Calculated properties

orthorhombic zinc silicon nitride, ε_[001] = -1%, uniaxial
functional: PBEsol
computed direct gap E<sub>g</sub>,dir: 3.673 eV

Ba<sub>2</sub>O<sub>3</sub> (#109)
functional: PBE
volume: 19.8 Å³/atom

ThNi<sub>2</sub>H<sub>2</sub> (#191)
functional: r2SCAN
mean density of states in a window of roughly ±0.2 eV centred on E<sub>F</sub>: 0.517 states/eV per atom

K2Sb2Al2O7 (P-3m1), +2.4% shear strain between [1-100] and [0001]
functional: HSE06@PBE
computed band gap E<sub>g</sub>: 4.46 eV

IrAl<sub>5</sub> (#12)
functional: MACE-MPA-0 (machine-learned potential)
volume: 15.1 Å³/atom

ordered ZnSn<sub>0.5</sub>Si<sub>0.5</sub>O<sub>3</sub> (#146)
functional: MACE-MPA-0+D3(BJ) (machine-learned potential)
compression modulus: 155 GPa

Ni<sub>3</sub>CuBi<sub>2</sub> (#187), lattice fixed to that of Ni<sub>3</sub>CuIn<sub>2</sub>
functional: PBE
computed band gap E<sub>g</sub>: 0.00 eV

open-framework silicon (Si24) (#63)
functional: Tersoff (force field)
volume: 22.0 Å³/atom
expt.: Si (Fd-3m): volume 20.02 Å³/atom (298 K, diffraction)

Ba3ZrTi2O9 (P4mm)
functional: r2SCAN
formation enthalpy: -3.50 eV per atom

Li<sub>6</sub>WO<sub>6</sub> (#148)
functional: PBE
remark: without LO-TO splitting
ω<sub>max</sub>(Γ): 776 1/cm

ordered GaP<sub>0.5</sub>Sb<sub>0.5</sub> (#156), lattice fixed to that of In<sub>2</sub>PSb
functional: PBEsol
remark: without LO-TO splitting
ω<sub>max</sub>(Γ): 261 1/cm

La<sub>2</sub>ScV (#25)
functional: LDA
volume: 24.3 Å³/atom

sinoite (disilicon dinitride oxide), ε_[100] = +2%, uniaxial
functional: HSE06
computed direct gap E<sub>g</sub>,dir: 6.258 eV

CdCl2-type nickel chloride (#166)
functional: PBE+D3(BJ)
hole effective mass (harmonic mean over directions): 1.241 m0
largest on-site spin moment: 1.444 Bohr magnetons
expt.: ordered moment 2.11 μB (for Ni)

ordered Ge<sub>0.25</sub>Si<sub>0.75</sub>O<sub>2</sub> (#12), biaxial ε<sub>∥</sub> = -3%, (100) plane
functional: PBE
computed band gap E<sub>g</sub>: 4.24 eV

cesium telluride (Cs<sub>2</sub>Te) (#194)
functional: RPBE
volume: 55.3 Å³/atom

cubic lead titanate (#221), pressure: 2.5 GPa
functional: GW (G0W0 from PBE)
computed direct gap E<sub>g</sub>,dir: 2.836 eV

ordered Ta<sub>0.5</sub>Nb<sub>0.5</sub>Se<sub>4</sub> (#89), biaxial ε<sub>∥</sub> = -2.25%, (001) plane
functional: PBE
strain perpendicular to the (001) plane: 0.547 %

Hf<sub>3</sub>SnO<sub>8</sub> (#21)
functional: PBEsol
computed band gap E<sub>g</sub>: 4.07 eV

ordered W<sub>0.5</sub>Mo<sub>0.5</sub>S<sub>0.5</sub>Se<sub>1.5</sub> (#8), (100) in-plane biaxial strain of -2.4%, no out-of-plane cell relaxation
functional: PBE+D3(BJ)
average nearest-neighbor distance ⟨d<sub>NN</sub>⟩: 2.471 Å
minimum distance from Mo to its nearest neighbors: 2.393 Å
largest Mo–ligand distance in the first coordination shell: 2.519 Å

C15 ZrV2 (Fd-3m)
functional: PBEsol
mean density of states in a window of roughly ±0.2 eV centred on E<sub>F</sub>: 1.920 states/eV per atom

Ni2ZnGe (Fm-3m), at 3 GPa
functional: PBE
lowest optical phonon frequency at Γ (imaginary shown as negative): 144.1 1/cm

WMoO<sub>5</sub> (#38), biaxial ε<sub>∥</sub> = -0.5%, (100) plane
functional: MACE-MPA-0 (machine-learned potential)
volume: 14.2 Å³/atom

ordered In<sub>0.5</sub>Al<sub>0.5</sub>Sb (#156)
functional: PET-OMat-S (machine-learned potential)
G<sub>Hill</sub>: 21.80 GPa
VRH-averaged elastic modulus E: 55.86 GPa
c<sub>11</sub>: 72.99 GPa
c<sub>12</sub>: 30.44 GPa
c<sub>13</sub>: 22.06 GPa
c<sub>33</sub>: 87.36 GPa

PSeS (#12)
functional: vdW-DF-C09
volume: 21.0 Å³/atom

ordered Si<sub>0.5</sub>Ge<sub>2.5</sub>N<sub>4</sub> (#6)
functional: PBEsol
minimum distance from Ge to its nearest neighbors: 1.822 Å
largest Ge–ligand distance in the first coordination shell: 1.872 Å

chromium sulfide bromide (CrSBr), ultrathin sheet
functional: HSE06
largest on-site spin moment: 2.875 Bohr magnetons

V<sub>2</sub>Mn<sub>2</sub>Fe<sub>11</sub>Ge<sub>5</sub> (#166)
functional: PBE
volume: 11.6 Å³/atom

Sn3Ge3N8 (R3)
functional: PBE
lowest optical phonon frequency at Γ (imaginary shown as negative): 92.24 1/cm

WMoO6 (P4cc), -0.75% biaxial strain in the (001) plane
functional: r2SCAN
remark: doubtful
electron band mass: 0.30 m0

Nd2Cr15Ga2 (R-3m)
functional: PBE
formation enthalpy: 0.27 eV per atom

ferroelectric lithium niobate, (0001) in-plane biaxial strain of +3%, no out-of-plane cell relaxation
functional: PET-MAD-S 1.6 (machine-learned potential)
remark: without LO-TO splitting
ω<sub>max</sub>(Γ): 847 1/cm
expt.: unstrained LiNbO3 (R-3): highest zone-centre phonon 738 cm⁻¹ (powder, Raman scattering)